First-principles data

* Ba3Ge15Si8 (Pm-3n): DFT (r2SCAN) cell volume per atom 22.7 Å³/atom
* Ag2F5 (C2/m): DFT (r2SCAN) cell volume per atom 16.3 Å³/atom [measured: Ag2F5 (P-1): volume = 13.96 Å³/atom (diffraction)]